We ran GGA-PBEsol on LaPtZnAl2 (space group I4mm) and found that its elastic constant C33 is 147.1 GPa, its elastic constant C44 is 49.13 GPa, its Drude plasma energy (mean over directions) is 4.649 eV, its Drude plasma energy (in the basal plane) is 5.016 eV, its Drude plasma energy (along c) is 3.811 eV and its resistivity times mean free path, ρλ (mean over directions) is 13.22 10⁻¹⁶ Ω m².
When tetragonal Li2BaSiO4 (space group I-42m) is calculated with GGA-PBEsol, the elastic constant C33 is 131.0 GPa, the elastic constant C44 is 29.11 GPa, the Poisson's ratio (Hill average) is 0.321, the longitudinal speed of sound in a polycrystal is 5.778 km/s, the transverse speed of sound in a polycrystal is 2.970 km/s and the elastic Debye temperature is 430.4 K.
When trigonal Hf3ZrB2S2 (space group P3m1) is calculated with GGA-PBEsol, the elastic constant C33 is 311.9 GPa, the elastic constant C44 is 136.4 GPa, the Poisson's ratio (Hill average) is 0.209, the longitudinal speed of sound in a polycrystal is 5.728 km/s, the transverse speed of sound in a polycrystal is 3.474 km/s and the elastic Debye temperature is 457.8 K.
When rhombohedral Ir3S8 (iridium sulfide) (space group R-3) is calculated with r²SCAN, the elastic constant C33 is 203.8 GPa, the elastic constant C44 is 101.3 GPa, the Poisson's ratio (Hill average) is 0.215, the longitudinal speed of sound in a polycrystal is 5.668 km/s, the transverse speed of sound in a polycrystal is 3.415 km/s and the elastic Debye temperature is 439.5 K.
We ran GGA-PBEsol on LaCoAl5 (space group P4/mmm) and found that its elastic constant C33 is 193.5 GPa, its elastic constant C44 is 60.28 GPa, its Poisson's ratio (Hill average) is 0.205, its longitudinal speed of sound in a polycrystal is 6.407 km/s, its transverse speed of sound in a polycrystal is 3.901 km/s and its elastic Debye temperature is 488.1 K.
When tetragonal Ba2TiTaO6 (barium titanium tantalum oxide) (space group P4/mmm) is calculated with r²SCAN, the elastic constant C33 is 312.3 GPa, the elastic constant C44 is 108.0 GPa, the Poisson's ratio (Hill average) is 0.244, the longitudinal speed of sound in a polycrystal is 6.646 km/s, the transverse speed of sound in a polycrystal is 3.865 km/s and the elastic Debye temperature is 538.4 K.
When IrCu7 (space group P4/mmm) is calculated with GGA-PBEsol, the elastic constant C33 is 225.3 GPa, the elastic constant C44 is 99.63 GPa, the Poisson's ratio (Hill average) is 0.357, the longitudinal speed of sound in a polycrystal is 4.892 km/s, the transverse speed of sound in a polycrystal is 2.306 km/s and the elastic Debye temperature is 340.0 K.
We ran optB88-vdW on tetragonal SrTiN2 (strontium titanium nitride) (space group I-42d) and found that its elastic constant C33 is 89.18 GPa, its elastic constant C44 is 53.39 GPa, its highest zone-centre vibration of the computed cell is 810.2 cm⁻¹, its Poisson's ratio (Hill average) is 0.388, its longitudinal speed of sound in a polycrystal is 5.560 km/s and its transverse speed of sound in a polycrystal is 2.381 km/s.
When tetragonal BaRu2SiP (space group I4mm) is calculated with GGA-PBEsol, the elastic constant C33 is 75.28 GPa, the elastic constant C44 is 56.08 GPa, the Drude plasma energy (mean over directions) is 3.661 eV, the Drude plasma energy (in the basal plane) is 3.246 eV, the Drude plasma energy (along c) is 4.374 eV and the resistivity times mean free path, ρλ (mean over directions) is 19.18 10⁻¹⁶ Ω m².
We ran GGA-PBEsol on tetragonal Ta-Ag-Ga compound TaAgGa (space group P4/nmm) and found that its elastic constant C33 is 175.4 GPa, its elastic constant C44 is 38.48 GPa, its Drude plasma energy (mean over directions) is 4.359 eV, its Drude plasma energy (in the basal plane) is 5.103 eV, its Drude plasma energy (along c) is 2.218 eV and its resistivity times mean free path, ρλ (mean over directions) is 13.20 10⁻¹⁶ Ω m².
We ran HSE on rhombohedral AlB3N3P (space group R3m) and found that its elastic constant C33 is 647.8 GPa, its elastic constant C44 is 103.7 GPa, its Poisson's ratio (Hill average) is 0.255, its longitudinal speed of sound in a polycrystal is 11.42 km/s, its transverse speed of sound in a polycrystal is 6.548 km/s and its elastic Debye temperature is 1063 K.
We ran GGA-PBEsol on trigonal YZrAu2Ge2 (yttrium zirconium gold germanide) (space group P3m1) and found that its elastic constant C33 is 107.9 GPa, its elastic constant C44 is 56.47 GPa, its Poisson's ratio (Hill average) is 0.324, its longitudinal speed of sound in a polycrystal is 4.071 km/s, its transverse speed of sound in a polycrystal is 2.076 km/s and its elastic Debye temperature is 258.6 K.
When tetragonal ZrCu5P (zirconium copper phosphide) (space group P4/mmm) is calculated with HSE, the elastic constant C33 is 148.1 GPa, the elastic constant C44 is 11.92 GPa, the Poisson's ratio (Hill average) is 0.407, the longitudinal speed of sound in a polycrystal is 4.486 km/s, the transverse speed of sound in a polycrystal is 1.776 km/s and the elastic Debye temperature is 244.8 K.
When tetragonal BaLaCuSe4 (barium lanthanum copper selenide) (space group I4mm) is calculated with GGA-PBEsol, the elastic constant C33 is 114.0 GPa, the elastic constant C44 is 29.33 GPa, the Poisson's ratio (Hill average) is 0.316, the longitudinal speed of sound in a polycrystal is 3.993 km/s, the transverse speed of sound in a polycrystal is 2.070 km/s and the elastic Debye temperature is 238.2 K.
We ran GGA-PBEsol on rhombohedral CaLa2ZrO6 (calcium lanthanum zirconium oxide) (space group R3) and found that its elastic constant C33 is 124.1 GPa, its elastic constant C44 is 53.88 GPa, its Poisson's ratio (Hill average) is 0.288, its longitudinal speed of sound in a polycrystal is 5.716 km/s, its transverse speed of sound in a polycrystal is 3.117 km/s and its elastic Debye temperature is 422.2 K.
We ran GGA-PBEsol on hexagonal ScCuSi (scandium copper silicide) (space group P63/mmc) and found that its elastic constant C33 is 123.4 GPa, its elastic constant C44 is 78.70 GPa, its Poisson's ratio (Hill average) is 0.237, its longitudinal speed of sound in a polycrystal is 6.588 km/s, its transverse speed of sound in a polycrystal is 3.866 km/s and its elastic Debye temperature is 512.6 K.
When tetragonal CdAl2O4 (cadmium aluminum oxide) (space group P-42m) is calculated with GGA-PBEsol, the elastic constant C33 is 171.2 GPa, the elastic constant C44 is 33.70 GPa and the Poisson's ratio (Hill average) is 0.346.
We ran GGA-PBEsol on tetragonal V-Pd-Zn compound VPd5Zn (space group P4/mmm) and found that its elastic constant C33 is 195.5 GPa, its elastic constant C44 is 101.3 GPa, its Poisson's ratio (Hill average) is 0.315, its longitudinal speed of sound in a polycrystal is 5.090 km/s, its transverse speed of sound in a polycrystal is 2.643 km/s and its elastic Debye temperature is 358.3 K.
When tetragonal Y-Rh-Au compound YRhAu2 (space group P4/mmm) is calculated with GGA-PBEsol, the elastic constant C33 is 209.5 GPa, the elastic constant C44 is 82.88 GPa, the Poisson's ratio (Hill average) is 0.349, the longitudinal speed of sound in a polycrystal is 3.996 km/s, the transverse speed of sound in a polycrystal is 1.926 km/s and the elastic Debye temperature is 247.8 K.
Measurements on MgSiN2 (Pna21) find a Poisson's ratio of 0.246 (powder), a longitudinal speed of sound of 10.33 km/s (polycrystal), a transverse speed of sound of 5.99 km/s (polycrystal) and a Debye temperature of 900 K (polycrystal, from elastic constants). We ran GGA-PBEsol on trigonal MgSiN2 (space group P3m1) and found that its elastic constant C33 is 323.9 GPa, its elastic constant C44 is 58.00 GPa, its Poisson's ratio (Hill average) is 0.279, its longitudinal speed of sound in a polycrystal is 9.351 km/s, its transverse speed of sound in a polycrystal is 5.181 km/s and its elastic Debye temperature is 775.7 K.
We ran GGA-PBEsol on tetragonal ordered IrIn0.2Al0.8 (space group P4/mmm) and found that its elastic constant C33 is 337.5 GPa, its elastic constant C44 is 107.7 GPa, its Poisson's ratio (Hill average) is 0.294, its longitudinal speed of sound in a polycrystal is 5.194 km/s, its transverse speed of sound in a polycrystal is 2.803 km/s and its elastic Debye temperature is 386.3 K.
In the lab, AlPO4 (α-quartz type, P3121) shows a Poisson's ratio of 0.09 (298 K, Hill average from single-crystal constants, ultrasonic pulse), a longitudinal speed of sound of 5.29 km/s (298 K, Hill average from single-crystal constants, ultrasonic pulse), a transverse speed of sound of 3.55 km/s (298 K, Hill average from single-crystal constants, ultrasonic pulse) and a Debye temperature of 492.5 K (298 K, from elastic constants, ultrasonic pulse). When tetragonal AlPO4 (space group I-4) is calculated with GGA-PBEsol, the elastic constant C33 is 59.95 GPa, the elastic constant C44 is 15.41 GPa, the Poisson's ratio (Hill average) is 0.088, the longitudinal speed of sound in a polycrystal is 4.680 km/s, the transverse speed of sound in a polycrystal is 3.146 km/s and the elastic Debye temperature is 407.8 K.
We ran GGA-PBEsol on tetragonal Zr-Ti-Au compound Zr2TiAu (space group P42/mmc) and found that its elastic constant C33 is 262.2 GPa, its elastic constant C44 is 51.23 GPa, its Poisson's ratio (Hill average) is 0.296, its longitudinal speed of sound in a polycrystal is 4.840 km/s, its transverse speed of sound in a polycrystal is 2.603 km/s and its elastic Debye temperature is 324.8 K.
We ran GGA-PBEsol on rhombohedral Sc-Cu-Ga compound Sc2Cu3Ga (space group R-3m) and found that its elastic constant C33 is 200.8 GPa, its elastic constant C44 is 49.67 GPa, its Poisson's ratio (Hill average) is 0.286, its longitudinal speed of sound in a polycrystal is 5.459 km/s, its transverse speed of sound in a polycrystal is 2.987 km/s and its elastic Debye temperature is 402.4 K.